Simulation summary

compound; space group; system; theory; result; lab value
NbVN2; P3m1; +2% [1-100] uniaxial strain; PBE; "unit cell dimension a 3.146 Å; c 5.698 Å; volumetric mass density 5.936 g/cm3; nearest-neighbor distance averaged over all atoms 1.910 Å; distance from vanadium to the closest atom in its first coordination shell 1.844 Å; maximum distance from V to its first-shell neighbors 1.947 Å"; -
K2MgH4; I4/mmm; -; PBEsol; volume 15.3 A^3/atom; volume 15.82 Å³/atom (diffraction)
CdHgAsF; R3m; -; PBEsol; "DOS within ~0.2 eV of E_F 0.261 states/eV per atom; ⟨v_F⟩ 4.170 10⁵ m/s"; -
NaCd; Pmmn; +1.2% [100] uniaxial strain; r2SCAN; DOS within ~0.2 eV of E_F 0.375 states/eV per atom; -